Simulation summary

ScAl (space group R-3m), Cd_Al defect, 1-in-16 doping, with +4.5% equibiaxial strain parallel to (111) by DFT (r2SCAN) -> electronic density of states near the Fermi level (within about 0.4 eV) 0.529 states/eV per atom
SnSiC2 (space group P63mc), (11-20) surface, 6.7 Å film by PET-OMat-S (machine-learned potential) -> surface energy σ 1.70 J/m2
InGaAl2P4 (space group P-42m), Pb_In defect, 1 out of 4 by DFT-PBE -> cell spin magnetic moment 0.926 μB, largest atomic spin magnetic moment 0.104 μB
Ti2W3CN4 (space group P3m1), neutral W-on-Ti antisite (site 1 of 2), 40-atom cell, from the pure elements by DFT-PBEsol -> formation energy E_f 1.72 eV
LaPt2GeSi (space group P4/nmm) by DFT-PBE -> average volume per atom 19.1 Å³ per atom
ScGaBiAlO6 (space group R3) by DFT-PBEsol -> heat of formation -2.39 eV atom⁻¹
MnGaGe (space group P4/nmm), Ti_Mn defect, dopant: Ti, 25% by TPSS -> electronic density of states near the Fermi level (within about 0.4 eV) 0.405 states/eV per atom, spin polarization P close to the Fermi level 20.57 %, cell spin magnetic moment 6.664 μB, largest atomic spin magnetic moment 2.466 μB
CuSn4 (space group Ccce), (110) surface, 5.6 Å film by DFT-PBEsol -> work function Φ 4.25 eV
Ga2Al2N3As (space group Cm), (010) surface, 8.4 Å film by DFT-PBE -> ionization potential (IP) 4.86 eV
Li2Ga2AlSn (space group Cm) by DFT-PBEsol -> mean separation ⟨d⟩ between tin and its 7 closest neighbors 2.817 Å
(001) anticotunnite cesium selenide surface, film 10.7 angstroms in thickness by DFT (LDA) -> electron affinity (EA) 1.50 eV
CsAg2In2As3 (space group P-4m2), Sn_In defect, biaxial ε_∥ = -0.75% on (001), 12.5% Sn by DFT-PBEsol -> calculated HOMO-LUMO energy gap ΔE_HL 0.000 eV
(010) MgCdZn2O4 surface (space group Amm2), film 7.9 angstroms in thickness by DFT-PBEsol -> surface energy σ 2.44 J/m2
(010) FeB-type zirconium monogermanide surface, film 7.9 angstroms in thickness by DFT-PBE -> work function Φ 3.50 eV
In3Al2GaAs3Sb3 (space group Cm), Ge substituting for In (site 2 of 2), 16.7% Ge by SCAN (remark: doubtful) -> electronic density of states near the Fermi level (within about 0.4 eV) 0.144 states/eV per atom
Ge2SSe (space group P21/m), sheet, 1 layer by DFT (LDA) -> calculated minimum direct band gap 1.306 eV [expt.: bulk Ge2SSe (alloy, Pnma): smallest direct gap 1.38 eV (polarised absorption and photoreflectance)]
(110) rocksalt barium sulfide surface, film 20.2 angstroms in thickness by DFT-PBE -> electron affinity (EA) 2.16 eV [expt.: BaS (cubic, Fm-3m): electron affinity 0.84 eV (800 K)]
HfPtS2Se2 (space group Imm2), (110) surface, 10.6 Å film by BLYP -> calculated electronic band gap 0.25 eV
Na5Cl4Br (space group C2/m), Li_Na defect (site 3 of 3), 1 out of 15 by MACE-MPA-0 (machine-learned potential) -> substitution energy 0.14 eV
SnGe2SiO8 (space group C2/m) by mBJ -> calculated widest DOS gap near the Fermi level E_F 3.665 eV, calculated HOMO-LUMO energy gap ΔE_HL 3.665 eV
A15 Nb3Ga, Al_Ga defect, dopant: Al, 25% by rSCAN -> electronic density of states near the Fermi level (within about 0.4 eV) 1.207 states/eV per atom
WMoSe2Te2 (space group P-6m2), neutral Se_W defect, 24-atom supercell, elemental reference states by DFT-PBE (remark: doubtful: it includes the strain energy of another functional's geometry) -> formation energy E_f 2.40 eV
ScGaAlInO6 (space group R3) by DFT-PBEsol (remark: doubtful: it includes the strain energy of another functional's geometry) -> heat of formation -2.46 eV atom⁻¹
InGaN2 (space group R3m) by DFT-PBE -> a-axis lattice constant 3.389 Å, cell length c 16.71 Å